DFT results

[PBEsol] t-HfO2, Sc incorporated on the Hf sublattice (Sc_Hf), dopant: Sc, 12.5%: cell length a = 3.568 Å, lattice parameter c = 5.089 Å, avg. dopant–NN distance (4 neighbors) = 2.097 Å, relative variation of the volume per atom = 0.095 %
[PBEsol] Li2AgSb in F-43m, #216: V/N = 18 Å³/atom [measured: volume = 17.83 Å³/atom (diffraction)]
[PET-OMAD-S (machine-learned potential)] GaAl2P2As in Imm2, (010) surface, 9.8 Å film: surface energy = 0.9 J/m²
[LDA] In3Al3Sb2PAs3 in P31m, #157 (remark: doubtful: it includes the strain energy of another functional's geometry): enthalpy of mixing ΔH_mix from the P3m1 end members InAlPAs and InAlSbAs = -10.08 meV atom⁻¹
[HSE06@PBE] Mo3Se5S, two-dimensional crystal (remark: doubtful): electron affinity = 3.6 eV
[LDA] Na2LiF3 in P-3m1, #164, neutral Na vacancy (V_Na), 24 atoms per supercell, pure elements as reference (remark: doubtful: it includes the strain energy of another functional's geometry): defect formation energy = 6.4 eV
[optB88-vdW] YNbSe4 in P2/m, #10, Mo incorporated on the Nb sublattice (Mo_Nb), 1 in every 4 substituted: D(E) averaged from about 0.4 eV below to about 0.4 eV above EF = 0.352 states/eV per atom
[PBE] alpha-LiErO2: cell length a = 4.408 Å, lattice parameter c = 10.57 Å, density ρ = 6.671 g/cc, ⟨dNN⟩ = 2.225 Å, shortest nearest-neighbor distance = 2.225 Å [measured: a = 4.429, c = 10.221 Å (diffraction)]
[PBE+D3] In3GaP4 in Cm, #8 (remark: doubtful: it includes the strain energy of another functional's geometry): enthalpy of formation = -0.3 eV/atom
[MACE-MPA-0 (machine-learned potential)] spinel MgGa2O4 in Fd-3m, neutral O interstitial, 28-atom cell, from the pure elements: defect formation energy = 1.9 eV
[PBE] Hg2Zn2S3Se in P3m1, #156, In incorporated on the Zn sublattice (In_Zn) (site 1 of 4), 1 in every 12 substituted: cell length a = 4.101 Å, lattice parameter c = 27.14 Å, avg. dopant–NN distance (4 neighbors) = 2.638 Å, relative variation of the volume per atom = 1.648 %
[PBEsol] CdNi2O4 in Fd-3m: D(E) averaged from about 0.4 eV below to about 0.4 eV above EF = 0.544 states/eV per atom, spin polarization near the Fermi level = 69.38 %, highest spin moment of any atom = 0.723 μ_B
[r2SCAN+D3(BJ)-ATM] BaSrHf2O6 in Cmmm, #65, neutral Hf vacancy (V_Hf), 30-atom supercell: total spin moment ms of the cell = 4 μ_B, highest spin moment of any atom = 0.661 μ_B
[PBE] (100)-oriented ZrTiO4 surface in I-4m2, #119, d_slab = 9.7 Å: electron affinity = 4.1 eV
[PBE] (11-20)-oriented CdHgSSe surface in R3m, #160, d_slab = 4.2 Å: ionization potential (IP) = 5.5 eV
[PBE+D3(BJ)] In3AlO6 in R3, #146: V/N = 12 Å³/atom
[PBEsol] InGa2P3 in P2_1, #4, neutral P vacancy (V_P) (site 3 of 3), 24 atoms per supercell, pure elements as reference: defect formation energy = 3.1 eV
[PBEsol] Ta2NbN3 in P3, #143, Sb incorporated on the Ta sublattice (Sb_Ta) (site 4 of 4), dopant: Sb, 25%: cell length a = 5.279 Å, lattice parameter c = 5.998 Å, avg. dopant–NN distance (6 neighbors) = 2.353 Å, relative variation of the volume per atom = 7.347 %
[PET-OMat-S (machine-learned potential)] FePt2Ni in Pmmm, #47: lowest optical phonon frequency at Γ (imaginary shown as negative) = 90.41 cm^-1
[PBEsol] TaNbCoAl in F-43m, #216, W incorporated on the Nb sublattice (W_Nb), 1 in every 8 substituted (remark: doubtful): total spin moment ms of the cell = 9.732 μ_B
[LDA] rhombohedral BN, two-dimensional crystal, 1 layer thick: electron effective mass m* = 0.92 m0
[PBEsol] (100)-oriented Si2CN4 surface in Aea2, #41, d_slab = 11.0 Å: ionization potential (IP) = 6.6 eV
[PBE] (001)-oriented Ag2CuAl2 surface in C2/m, #12, d_slab = 9.3 Å: surface energy = 1.0 J/m²
[PBEsol] (001)-oriented TiAu2 surface in I4/mmm, #139, d_slab = 16.9 Å: ⟨dNN⟩ = 2.777 Å, film thickness (nucleus to nucleus) = 15.46 Å, shortest nearest-neighbor distance = 2.759 Å